DFT results

DFT-LDA run on monoclinic MoWSi4 (space group P2_1/m, monoclinic), neutral W vacancy (V_W), cell size N_atoms = 24 finished: density of states N(E) averaged over approximately EF ± 0.4 eV = 0.107 states/eV per atom
HSE06 hybrid DFT run on hexagonal sodium bismuthide (space group P6_3/mmc, hexagonal), (0001)-oriented surface, 5.6 Å thick finished: calculated E_gap = 0.0 eV [experiment: Na3Bi (bilayer (two triple layers), (001) oriented, P63/mmc): band gap 0.41 eV (few layers, film, 2 layers, 5 K, scanning tunnelling spectroscopy)]
DFT-LDA run on tungsten disulphide, 2D form finished: lattice parameter a = 3.130 Å, average nearest-neighbour interatomic distance = 2.390 Å, thickness between the outermost atoms = 3.129 Å, mean separation ⟨d⟩ between sulfur and its 3 closest neighbors = 2.390 Å
r2SCAN meta-GGA run on hcp Sc (space group P63/mmc), (10-11) surface, 5.0 Å film finished: vacuum work function = 3.3 eV [experiment: Sc (P63/mmc): work function 3.5 eV]
DFT-LDA run on orthorhombic AlSc2N3 (space group Immm, orthorhombic), Ti substitutional on Sc (Ti_Sc), 1/10 substitution finished: calculated widest gap in the density of states around EF = 0.276 eV, calculated E_LUMO − E_HOMO = 0.000 eV
HSE06 hybrid DFT run on GaInSSe, 2D form (remark: doubtful) finished: ionization potential = 6.6 eV
PET-OMat-S+D3(BJ) (machine-learned potential) run on rhombohedral Al2Ga3Sb5 (space group R3m, rhombohedral) finished: heat of formation = -0.1 eV atom⁻¹
DFT (PBE) run on monoclinic Ge2SiN4 (space group P2_1/m, monoclinic), (010)-oriented surface, 7.6 Å thick finished: electron affinity (EA) = 4.8 eV